First-principles data

Calculations on HoVRu₅Ge₂ (space group No. 123) with GGA-PBE yield a DOS(EF) of 0.89 per eV per atom. Calculations on RbBaAlF6 (space group F-43m) with HSE yield a calculated band gap Eg of 9.68 eV. Calculations on NaI (space group No. 194) with GGA-PBE yield an average volume per atom of 42.3 Å³ per atom. Experimentally, NaI (Fm-3m) has a volume of 33.90 Å³/atom (diffraction). With r2SCAN+rVV10, we obtain for AgCuBr₄ (space group No. 2) an average volume per atom of 25.8 Å³ per atom. Calculations on NaH2SO4(HSO4) (space group P1) with HSE yield a calculated Eg (direct) of 7.91 eV. Calculations on B₃As (space group No. 146) with HSE yield a calculated Eg (direct) of 2.38 eV. Calculations on CsHfTaO₅ (space group No. 11) with r²SCAN yield a D_calc of 6.81 g/cm³ and a cohesive energy of the solid of 6.83 eV/atom. Calculations on MnFeBO₄ (space group No. 62) with r²SCAN yield a calculated Eg (direct) of 0.42 eV. With HSEsol, we obtain for ordered MgSe₀.₅S₀.₅ (space group No. 122) a formation energy per atom of -1.48 eV/atom. Calculations on Cu₂MnTe₂ (space group No. 164) with r2SCAN+rVV10 yield a D_calc of 6.33 g/cm³, a cohesive energy of the solid of 3.57 eV/atom and a DOS(EF) of 0.042 per eV per atom. Calculations on ordered W₀.₇₅Mo₀.₂₅O₂ (space group No. 156) with r²SCAN yield a bulk modulus B of 218 GPa. Calculations on Pd₂RhTe₂ (space group No. 164) with r2SCAN+rVV10 yield a D_calc of 9.58 g/cm³, a cohesive energy of the solid of 4.10 eV/atom and a DOS(EF) of 0.501 per eV per atom. Calculations on Sr₃Tm₂O₆ (space group No. 146) with r²SCAN (remark: 4f moments left out) yield a net spin moment of 0.00 μB/atom. Calculations on Ti₄Ta₅C₈F₂ (space group No. 156) with r2SCAN+rVV10 yield a net spin moment of 0.00 μB/atom. With r²SCAN, we obtain for Cs₂CuBeF₆ (space group No. 7) a D_calc of 3.99 g/cm³, a formation energy with respect to competing phases of 38 meV/atom and a cohesive energy of the solid of 4.27 eV/atom. Calculations on Sr₂PtH₅ (space group No. 65) with r²SCAN yield an average volume per atom of 13.7 Å³ per atom. Calculations on KLuO₂ (space group No. 166) with r²SCAN yield an average volume per atom of 15.2 Å³ per atom. With GW (G0W0 from r2SCAN), we obtain for GeSiH₂Cl₆ (space group No. 31) (start: r²SCAN) a calculated band gap Eg of 8.49 eV. With r²SCAN, we obtain for RaBa3Nb2O9 (space group P321) a D_calc of 6.27 g/cm³ and a cohesive energy of the solid of 6.16 eV/atom. Calculations on CoF₃ (space group No. 88) with r2SCAN+U yield a formation energy per atom of -2.10 eV/atom. As measured, CoF3 (R-3c) has a formation enthalpy of -2.01 eV/atom (298 K). Calculations on NaLi₂BeAlS₄ (space group No. 9) with r2SCANh yield a net spin moment of 0.00 μB/atom. Calculations on CsCuI3 (space group I4/mmm) with r²SCAN yield an average volume per atom of 39.2 Å³ per atom. Calculations on Pt₃Ga (space group No. 63) with r²SCAN yield an average volume per atom of 15.1 Å³ per atom. Experiment gives Pt3Ga (P4/mbm) a volume of 14.76 Å³/atom (diffraction). Calculations on LiMn₂AsO₆ (space group No. 1) (element: Li) with r2SCAN+U yield a binding energy averaged over all Li atoms in the crystal of 4.17 eV/atom, an average open-circuit voltage (OCV) for full lithium removal of 4.17 V, a volume expansion on Li insertion, relative to the empty host of 5.7 %, a ΔE vs. competing phases (all Li extracted) of 91 meV/atom and an average voltage for complete lithium deintercalation of 4.17 V. With HSE, we obtain for Li₂SiF₆ (space group No. 159) a calculated band gap Eg of 10.64 eV. Calculations on Fe2Cr2O5F3 (space group Amm2) with r2SCAN+U yield a maximum atomic magnetic moment μ_max of 3.90 Bohr magnetons, a net magnetization of 0.46 T, a magnitude of the spin polarisation of the Fermi-level density of states of 100 % and an energy gain of the FM state over the most stable alternative spin configuration of -109 meV per magnetic atom. With HSE, we obtain for K₃AlH₆ (space group No. 14) a calculated Eg (direct) of 4.03 eV, a D_calc of 1.62 g/cm³ and a formation energy with respect to competing phases of 13 meV/atom. With GGA-PBE, we obtain for K₂AgMnCl₆ (space group No. 14) a D_calc of 2.81 g/cm³, a formation energy with respect to competing phases of -9 meV/atom and a cohesive energy of the solid of 3.01 eV/atom. Calculations on RbOH·2H₂O (space group No. 107) with r2SCAN+rVV10 yield an average volume per atom of 9.4 Å³ per atom. With r2SCAN+U, we obtain for KLiNi2O4 (space group C2/m) a D_calc of 4.72 g/cm³ and a formation energy with respect to competing phases of 41 meV/atom. With GGA-PBE, we obtain for YMgGa (space group No. 189) a shear modulus μ of 48 GPa and a tensile modulus of 114 GPa. With HSE, we obtain for HgAu₂S₂ (space group No. 15) a calculated band gap Eg of 1.37 eV.